Simulation summary

We ran LDA+SOC on In3SbP2 [I-4m2] and found that its computed bandgap is 0.00 eV.
We ran HSE06 on HgCd4S3Se2 [Cm] (on the lattice of HgZn4S3Se2) and found that its computed bandgap is 1.42 eV.
We ran revPBE+D3(BJ) on SrAl2SnO6 [I-42m] and found that its computed bandgap is 1.03 eV.
When wurtzite indium phosphide (ε_biax = +1% in the (0001) plane) is calculated with GW (G0W0 from PBE), the computed bandgap is 1.32 eV. When InP (P63mc) is measured, the band gap is 1.42 eV (nanostructure, 300 K, photoluminescence).
We ran HSE03 on Zn3GeO4 [R3m] and found that its computed bandgap is 1.13 eV.
When Ge2OF2 [C2/m] (ε_biax = -1.5% in the (001) plane, all other strains zero) is calculated with HSE06@PBE, the computed bandgap is 3.96 eV.
When rock-salt CaO [Fm-3m] is calculated with PBE0, the computed bandgap is 6.38 eV. Measurements on it find a band gap of 6.9 eV (direct, optical).
When KBiGe2O6 [I-42m] is calculated with PBEsol, the computed bandgap is 1.17 eV.
We ran PBE on Ga5AlN6 [R3] and found that its computed bandgap is 2.30 eV.
When Al2NP [R3m] (+1.5% biaxial strain in the (0001) plane) is calculated with PBEsol0, the computed bandgap is 0.94 eV.
We ran r2SCAN on AuTlAsCl [P3m1] (at 2 GPa) and found that its computed bandgap is 0.00 eV.
When cubic perovskite cesium cadmium fluoride [Pm-3m] (+3.6% uniaxial deformation along [001]) is calculated with GLLB-SC, the computed bandgap is 6.18 eV.
We ran HSE06@PBE on kalsilite (KAlSiO4) [P63] (-2% biaxial strain in the (0001) plane) and found that its computed bandgap is 6.48 eV.
When CdZnIn4O8 [F-43m] is calculated with HSE06@PBE, the computed bandgap is 2.60 eV.
We ran RPBE on TaNbSe3 [P21/m] (+3% uniaxial strain along [010]) and found that its computed bandgap is 0.00 eV.
When PbCaF4 [R-3m] is calculated with PBEsol, the computed bandgap is 4.64 eV.
We ran mBJ on CsNaF2 [P4/mmm] and found that its computed bandgap is 8.42 eV.
When Sn3SiC4 [P-43m] (P-42m atomic arrangement) is calculated with PBEsol, the computed bandgap is 1.58 eV.
We ran RPBE on AgGaSSe [P3m1] (at the lattice parameters of InGaSSe) and found that its computed bandgap is 0.00 eV. Experimentally, AgGaSSe (alloy, I-42d) has a band gap of 2.33 eV (nanostructure, UV-vis absorption edge extrapolation).
We ran PBEsol on Rb2NaAgTi2O6 [C2] (+4.5% shear, axes [001] and [010]) and found that its computed bandgap is 2.35 eV.
When Cu6SbAsSe8 [Amm2] (ε_biax = +1.5% in the (001) plane, all other strains zero) is calculated with optB88-vdW, the computed bandgap is 0.00 eV.
We ran PBE on CaHfAg2Sn4 [P4/mmm] (-0.5% uniaxial deformation along [110]) and found that its computed bandgap is 0.00 eV.
We ran LDA (VWN) on a free-standing 2D crystal of HfZrSn2Se8 (+3% equibiaxial in-plane strain) and found that its computed bandgap is 0.00 eV.
When beta-BaZn2As2 is calculated with PBEsol, the computed bandgap is 0.00 eV. Measurements on it find a band gap of 0.23 eV (tetragonal ThCr2Si2-type (beta), ceramic, four-probe dc conductivity).